{"compound": "K2Al2O7H6", "space_group": "No. 41", "method": "r²SCAN", "theoretical band gap [eV]": 5.3}
{"compound": "YPb2KBr8", "space_group": "No. 10", "method": "r2SCAN+rVV10", "theoretical band gap [eV]": 3.4}
{"compound": "RuCaF5", "space_group": "No. 14", "method": "HSE06", "theoretical band gap [eV]": 2.8}
{"compound": "CaV4O4(PO4)4", "space_group": "P-1", "method": "HSE06", "theoretical band gap [eV]": 2.4}
{"compound": "Ba(ClO3)2·H2O", "space_group": "No. 15", "method": "HSE06", "theoretical band gap [eV]": 7.1}
{"compound": "Pa4Na3KO12", "space_group": "No. 204", "method": "HSE06", "theoretical band gap [eV]": 5.0}
{"compound": "RuIrTe4", "space_group": "P2/m", "method": "r²SCAN", "theoretical band gap [eV]": 0.0}
{"compound": "NpAg3F8", "space_group": "No. 139", "method": "HSE06", "theoretical band gap [eV]": 0.9}
{"compound": "Hf2MnNa2Te6", "space_group": "No. 12", "method": "HSE06", "theoretical band gap [eV]": 1.0}
{"compound": "ZnBaAsO", "space_group": "No. 164", "method": "HSE06", "theoretical band gap [eV]": 0.3}
{"compound": "C3H10Mn2N2Se2", "space_group": "No. 36", "method": "HSE06", "theoretical band gap [eV]": 4.0}
{"compound": "Sc4SeS2", "space_group": "No. 166", "method": "HSE06", "theoretical band gap [eV]": 0.0}
{"compound": "Co3LaSi2", "space_group": "No. 74", "method": "r²SCAN", "theoretical band gap [eV]": 0.0}
{"compound": "KHg(SO4)2", "space_group": "P-3", "method": "r²SCAN", "theoretical band gap [eV]": 0.0}
{"compound": "BiYLi2S4", "space_group": "No. 10", "method": "HSE06", "theoretical band gap [eV]": 2.6}
{"compound": "InCuRb2Cl6", "space_group": "No. 225", "method": "r2SCAN+rVV10", "theoretical band gap [eV]": 0.1}
{"compound": "NiGa2S4", "space_group": "C2", "method": "HSE06", "theoretical band gap [eV]": 2.2, "experiment": "NiGa2S4 (trigonal layered, P-3m1): optical gap = 1.5 eV (single crystal, reflectance with Kramers-Kronig analysis)"}
{"compound": "Er2TbTl3Te6", "space_group": "No. 12", "method": "HSE06", "remark": "4f levels left out", "theoretical band gap [eV]": 1.0}
{"compound": "VGa2FeO6", "space_group": "No. 15", "method": "HSE06", "theoretical band gap [eV]": 1.3}
{"compound": "NdBa2SbO6", "space_group": "No. 225", "method": "r²SCAN", "remark": "4f levels left out", "theoretical band gap [eV]": 4.8}
{"compound": "Ce2NaBr6", "space_group": "No. 162", "method": "HSE06", "theoretical band gap [eV]": 0.7}
{"compound": "PaCu2Rb2Se4", "space_group": "No. 12", "method": "HSE06", "theoretical band gap [eV]": 1.7}
{"compound": "C6H9Cl3O3", "space_group": "No. 4", "method": "HSE06", "theoretical band gap [eV]": 6.2}
{"compound": "C5H10BrN3O", "space_group": "No. 2", "method": "HSE06", "theoretical band gap [eV]": 3.5}